| Compound | Space group | System | Theory | Remark | Result | experiment |
|---|---|---|---|---|---|---|
| wurtzite boron monophosphide | - | - | PBE+D3 | - | energy relative to the zinc blende structure 12.44 meV/atom | - |
| tetragonal VZr₂N₃ | I4/mmm, No. 139 | - | LDA | not the ground state; doubtful | energy of formation -1.83 eV per atom | - |
| MoCo2Al | P4/mmm | - | PBEsol | - | volume 11.9 Å³ per atom | - |
| rhombohedral InBPSb | R3m, No. 160 | biaxial ε∥ = +3%, (0001) plane | PBEsol | - | shear modulus (Hill average) 42.95 GPa; Young's modulus (Hill average) 104.8 GPa; elastic constant C11 116.7 GPa; elastic constant C12 27.67 GPa; elastic constant C13 28.86 GPa | - |
| hexagonal YPt₅ | P6/mmm, No. 191 | - | r2SCAN | - | density of states within about 0.2 eV of the Fermi level 0.630 states/eV per atom; Drude plasma energy (mean over directions) 5.443 eV; Drude plasma energy (in the basal plane) 4.772 eV; Drude plasma energy (along c) 6.583 eV; resistivity times mean free path, ρλ (mean over directions) 9.774 10⁻¹⁶ Ω m²; resistivity times mean free path, ρλ (in the basal plane) 12.89 10⁻¹⁶ Ω m² | - |
| tetragonal Li₂Zn₂AsP | P4̄m2, No. 115 | (1+1) SL | optB88-vdW | - | calculated band gap 0.82 eV | - |
| ε-hafnium(II) hydride | - | - | LDA | - | density of states within about 0.4 eV of the Fermi level 0.181 states/eV per atom | - |
| zinc-blende CdS | F-43m | +1.2% biaxial strain in the (001) plane | PBEsol+D3 | - | volume 24.4 Å³ per atom | unstrained CdS (F-43m): volume 24.81 Å³/atom (diffraction) |